Computed values

* SrAl2Te4 (space group I422): r2SCAN meta-GGA calculated band gap 1.9 eV
* Cs2NaGaP2 (space group Ibam): HSE06 hybrid DFT calculated band gap 2.1 eV
* SrYS2 (space group Fd-3m): r2SCAN meta-GGA calculated band gap 0.0 eV
* BaAl2TeBr6 (space group P1): G0W0 with spin-orbit coupling calculated band gap 5.6 eV
* TiGeO4 (space group P2/c): HSE06 hybrid DFT calculated band gap 3.9 eV
* AuTlAs2 (space group C2/m): DFT (PBEsol) calculated band gap 0.0 eV
* calcium thiocyanate (space group Pm), start: r²SCAN: GW (G₀W₀@r2SCAN) calculated band gap 5.8 eV
* SnHPO3·H2O (space group P1): HSE06 hybrid DFT calculated band gap 5.2 eV
* Cd2SbBF4 (space group P212121): r2SCAN+rVV10 calculated band gap 2.1 eV
* Ca3PN (space group R-3c): HSE06 hybrid DFT calculated band gap 1.9 eV
* chalcopyrite zinc tin diarsenide, start: r²SCAN: GW (G₀W₀@r2SCAN) calculated band gap 0.6 eV; vs measured: band gap = 0.59 eV (single crystal)
* PbPtO3 (space group Fd-3m): HSE06 hybrid DFT calculated band gap 0.0 eV
* titanium(IV) oxide (space group Pmmn): DD-r2SCANH calculated band gap 5.1 eV; vs measured: TiO2 (TiO2(B)): band gap = 3.0 eV (n-type)
* antimony sesquioxide (space group P2_1): HSE06 hybrid DFT calculated band gap 3.8 eV; vs measured: Sb2O3 (senarmontite, Fd-3m): band gap = 4.2 eV
* K3Y(BO3)2 (space group P-3m1): r2SCAN meta-GGA calculated band gap 3.5 eV
* thallous chlorate (space group R3m): HSE06 hybrid DFT calculated band gap 5.7 eV
* Y6NiI10 (space group P-1), start: r²SCAN: GW (G₀W₀@r2SCAN) calculated band gap 1.2 eV
* Sn2Sb2Te2Se3 (space group P-3m1): r2SCAN+rVV10 calculated band gap 0.0 eV
* CeP2O7 (space group Pca2_1): r2SCAN meta-GGA calculated band gap 1.8 eV
* alpha-NaFeO2-type SrHfN2: r2SCAN+rVV10 calculated band gap 0.6 eV
* cesium zinc borate fluoride (space group R32): DD-r2SCANH with spin-orbit coupling calculated band gap 8.3 eV
* AgMoO2(AsO4) (space group Pna21): HSE06 hybrid DFT calculated band gap 3.3 eV
* CaCdGe2N4 (space group I-4): HSE06 hybrid DFT calculated band gap 2.7 eV
* Sn4As3I (space group R-3m): r2SCAN+rVV10 calculated band gap 0.0 eV
* Cs3Tl5 (space group Cmcm): r2SCAN+rVV10 calculated band gap 0.0 eV
* Sc3B4 (space group Immm): r2SCAN meta-GGA calculated band gap 0.0 eV
* disodium peroxide (space group P-6m2): HSE06 hybrid DFT calculated band gap 3.8 eV
* potassium metaplumbate (space group Cmc2_1): DD-r2SCANH with spin-orbit coupling calculated band gap 4.0 eV
* NbSCl (space group R3m): HSE06 hybrid DFT calculated band gap 1.3 eV
* ordered Cs0.5K2Li0.5Sb (space group P6_3/mmc): HSE06 hybrid DFT calculated band gap 1.2 eV
* Zr2TiS4 (space group C2/m): DFT (PBEsol) calculated band gap 0.0 eV
* K2TiS3 (space group Cmcm): HSE06 hybrid DFT calculated band gap 2.1 eV